Computed values

Bi2O3 in Pa-3 by r2SCAN+rVV10 -> bulk modulus 48 GPa [measured: Bi2O3 (alpha, monoclinic, P21/c): bulk modulus = 85.4 GPa (powder, 300 K, high-pressure synchrotron XRD)]
Re2B in Fddd by DFT-LDA -> formation energy -0.20 eV per atom